DFT results

AuBe (space group P2$_1$3, cubic), (001) face, 7.0-Å-thick slab by GGA-PBE => near-Fermi-level density of states (DOS, window half-width ≈ 0.2 eV) 0.311 states/eV per atom
CsGeBr$_2$I (space group Pm, monoclinic), neutral missing I atom, supercell size: 30 atoms, reference: pure elements by PET-OMat-S+D3(BJ) (machine-learned potential) => formation energy E$_f$ 2.36 eV
Co$_3$Ni$_3$Sn$_4$Te$_3$S (space group Cm, monoclinic) by DFT-LDA => volume 18.2 A^3/atom
NiGa$_2$S$_4$ (space group P$\bar{3}$m1, trigonal) by rev-vdW-DF2 => a 3.618 Å, unit-cell edge length c 12.00 Å, crystal density 3.982 g/cc, mean nearest-neighbour distance 2.282 Å, mean interlayer distance 12.00 Å; vs observed: a = 3.624, c = 11.996 Å (trigonal layered, diffraction)
CdHfO$_3$ (space group Cm, monoclinic) by GGA-PBEsol => volume 12.3 A^3/atom
NaCdSb (space group Pnma), neutral Na vacancy, 24-atom cell by r²SCAN => mean outward relaxation of the nearest neighbours around the defect -0.032 Å, maximum change in position of a host atom 0.103 Å
CoPtSi2 (space group Pmc21), (010) surface, 11.8 Å film by r²SCAN => mean nearest-neighbour distance 2.274 Å, height difference between the highest and lowest nuclei in the film 10.54 Å, shortest interatomic distance d$_{min}$ 2.238 Å
Ba$_5$Sn$_3$ (space group Fmmm, orthorhombic) by r²SCAN => near-Fermi-level density of states (DOS, window half-width ≈ 0.4 eV) 0.460 states/eV per atom